Computed values

| formula | symmetry | theory | result | measured |
|---|---|---|---|---|
| TiMnLu2O6 | P2_1/c, No. 14 | r2SCAN+U | r2SCAN+U BTE phonon MFP at 50% thermal conductivity accumulation at 300 K 16.2 nm; four-phonon scattering fraction for heat-carrying modes at 300 K from the Boltzmann transport equation with r2SCAN+U 18.4 % | - |
| VRbO3 | Pbcm, No. 57 | HSE06 | theoretical smallest direct band-gap energy E_g,dir 4.83 eV; D_calc 3.42 g/cm³; energy above the lowest-energy combination of other phases -24 meV atom⁻¹ | band gap 3.1 eV (powder, 295 K, diffuse reflectance) |